formula	space group	case	functional	remark	result	expt.
SrScB4C4	P4/m	-2% uniaxial strain along [110]	GGA-PBEsol	-	unit-cell edge length c 3.587 Å; density ρ 3.677 g cm⁻³; mean NN distance 1.740 Å; shortest bond length from Sc to its first coordination sphere 2.619 Å; longest Sc–neighbour distance in the first coordination sphere 2.736 Å; average transverse strain 0.479 %	-
Na2CaNI	P4/mmm	-3% uniaxial strain along [100]	GGA-PBE	-	unit-cell edge length c 4.757 Å; density ρ 3.294 g cm⁻³; mean NN distance 2.609 Å; shortest bond length from I to its first coordination sphere 3.384 Å; longest I–neighbour distance in the first coordination sphere 3.469 Å; average transverse strain 0.553 %	-
MgZnO₂	No. 166	-	GGA-PBE	doubtful	unit-cell edge length c 14.81 Å	-
HfGeTi2O8	Pmm2	-	r²SCAN	doubtful	unit-cell edge length c 11.94 Å	-
BN	P-6m2	-	rev-vdW-DF2	doubtful	unit-cell edge length c 6.523 Å	a = 2.504, c = 6.674 Å (α-BN, graphite type)
Ruddlesden–Popper Sr₃Ru₂O₇	No. 139	+1% uniaxial strain parallel to [100]	GGA-PBE	-	unit-cell edge length c 20.38 Å; density ρ 5.912 g cm⁻³; mean NN distance 2.136 Å; shortest bond length from Sr to its first coordination sphere 2.448 Å; longest Sr–neighbour distance in the first coordination sphere 2.831 Å; average transverse strain -0.191 %	unstrained Sr3Ru2O7 (I4/mmm): a = 3.88, c = 20.68 Å
MnFe3	R-3m	-1% biaxial strain in the (11-20) plane	GGA-PBEsol	-	unit-cell edge length c 2.376 Å; density ρ 8.604 g cm⁻³; mean NN distance 2.376 Å; shortest bond length from Mn to its first coordination sphere 2.376 Å; longest Mn–neighbour distance in the first coordination sphere 2.427 Å; strain perpendicular to the (11-20) plane 0.731 %	-
Pb₂CGe	No. 115	-	GGA-PBEsol	doubtful	unit-cell edge length c 6.162 Å	-
HfRhGe	No. 189	+1.5% equibiaxial strain in (10-10)	r²SCAN	-	unit-cell edge length c 3.972 Å; density ρ 11.87 g cm⁻³; mean NN distance 2.604 Å; shortest bond length from Hf to its first coordination sphere 2.774 Å; longest Hf–neighbour distance in the first coordination sphere 3.430 Å; strain perpendicular to the (10-10) plane -1.370 %	unstrained HfRhGe (P-62m): a = 6.591, c = 3.882 Å (X-ray powder diffraction)
romarchite (SnO)	-	-0.8% equibiaxial strain in (100)	PBE+D3(BJ)	-	unit-cell edge length c 4.710 Å; density ρ 6.448 g cm⁻³; mean NN distance 2.237 Å; shortest bond length from O to its first coordination sphere 2.237 Å; longest O–neighbour distance in the first coordination sphere 2.248 Å; strain perpendicular to the (100) plane 0.808 %	unstrained SnO (P4/nmm): a = 3.8, c = 4.84 Å; unstrained SnO (tetragonal, P4/nmm): density = 6.446 g/cm³ (273 K)
MgZnSi₂O₆	No. 146	+1.5% equibiaxial strain in (10-10)	GGA-PBEsol	-	unit-cell edge length c 13.90 Å; density ρ 4.397 g cm⁻³; mean NN distance 1.825 Å; shortest bond length from O to its first coordination sphere 1.766 Å; longest O–neighbour distance in the first coordination sphere 2.035 Å; strain perpendicular to the (10-10) plane -0.818 %	-
double perovskite Sr₂MgMoO₆	No. 87	+1.2% uniaxial strain parallel to [100]	GGA-PBEsol	-	unit-cell edge length c 7.919 Å; density ρ 5.311 g cm⁻³; mean NN distance 2.060 Å; shortest bond length from Mo to its first coordination sphere 1.913 Å; longest Mo–neighbour distance in the first coordination sphere 1.916 Å; average transverse strain -0.282 %	unstrained Sr2MgMoO6 (I4/m): a = 5.571, c = 7.923 Å (298 K, neutron powder diffraction)
Hf₄TiN₅	No. 166	-	GGA-PBEsol	doubtful	unit-cell edge length c 38.38 Å	-
WMoAl₁₀	No. 149	-1% equibiaxial strain in (10-10)	GGA-PBE	-	unit-cell edge length c 8.796 Å; density ρ 4.988 g cm⁻³; mean NN distance 2.733 Å; shortest bond length from Mo to its first coordination sphere 2.728 Å; longest Mo–neighbour distance in the first coordination sphere 2.856 Å; strain perpendicular to the (10-10) plane 0.567 %	-
Pb₃ZrTi₂O₉	No. 25	-	r²SCAN	doubtful	unit-cell edge length c 4.321 Å	-
PbSnCl4	R-3m	-1.2% biaxial strain in the (11-20) plane	GGA-PBE	-	unit-cell edge length c 24.00 Å; density ρ 4.541 g cm⁻³; mean NN distance 2.994 Å; shortest bond length from Sn to its first coordination sphere 2.982 Å; longest Sn–neighbour distance in the first coordination sphere 3.040 Å; strain perpendicular to the (11-20) plane 1.432 %	-
14H-SiC	No. 156	+1.5% equibiaxial strain in (10-10)	r²SCAN	-	unit-cell edge length c 35.76 Å; density ρ 3.143 g cm⁻³; mean NN distance 1.890 Å; shortest bond length from C to its first coordination sphere 1.889 Å; longest C–neighbour distance in the first coordination sphere 1.918 Å; strain perpendicular to the (10-10) plane -0.435 %	unstrained SiC (P3m1): a = 3.08, c = 35.277 Å (diffraction); unstrained SiC (α, P63mc): density = 3.2 g/cm³ (ceramic, sintered)
IrPd₂NiGe₂	No. 115	+1.2% uniaxial strain parallel to [100]	GGA-PBEsol	-	unit-cell edge length c 6.344 Å; density ρ 11.77 g cm⁻³; mean NN distance 2.419 Å; shortest bond length from Ge to its first coordination sphere 2.413 Å; longest Ge–neighbour distance in the first coordination sphere 2.713 Å; average transverse strain -0.473 %	-
In₄GaAl₂P₇	No. 160	+1.5% uniaxial strain parallel to [11-20]	GGA-PBE	-	unit-cell edge length c 69.86 Å; density ρ 3.929 g cm⁻³; mean NN distance 2.458 Å; shortest bond length from P to its first coordination sphere 2.370 Å; longest P–neighbour distance in the first coordination sphere 2.585 Å; average transverse strain -0.380 %	-
Pb₂HfRuO₆	No. 87	-1.2% equibiaxial strain in (110)	GGA-PBEsol	-	unit-cell edge length c 7.975 Å; density ρ 10.37 g cm⁻³; mean NN distance 2.099 Å; shortest bond length from Hf to its first coordination sphere 2.033 Å; longest Hf–neighbour distance in the first coordination sphere 2.075 Å; strain perpendicular to the (110) plane 0.788 %	-
Ta₃Ru₅B₂	No. 127	-2.4% uniaxial strain parallel to [110]	GGA-PBE	doubtful: the k-mesh, or the interpolation on it, may be too coarse	unit-cell edge length c 3.024 Å; density ρ 13.38 g cm⁻³; mean NN distance 2.328 Å; shortest bond length from B to its first coordination sphere 2.176 Å; longest B–neighbour distance in the first coordination sphere 2.218 Å; average transverse strain 0.649 %	-
WAl₄	No. 87	-1.2% equibiaxial strain in (100)	GGA-PBE	-	unit-cell edge length c 3.542 Å	-
Hf₃Zr₂N₅	No. 166	-2% uniaxial strain parallel to [1-100]	r²SCAN	-	unit-cell edge length c 39.75 Å; density ρ 11.25 g cm⁻³; mean NN distance 2.230 Å; shortest bond length from Zr to its first coordination sphere 2.299 Å; longest Zr–neighbour distance in the first coordination sphere 2.324 Å; average transverse strain 0.574 %	-
MgZn₅O₆	No. 156	+3% equibiaxial strain in (10-10)	GGA-PBEsol	-	unit-cell edge length c 16.06 Å; density ρ 5.085 g cm⁻³; mean NN distance 1.989 Å; shortest bond length from Mg to its first coordination sphere 1.972 Å; longest Mg–neighbour distance in the first coordination sphere 2.010 Å; strain perpendicular to the (10-10) plane -3.293 %	-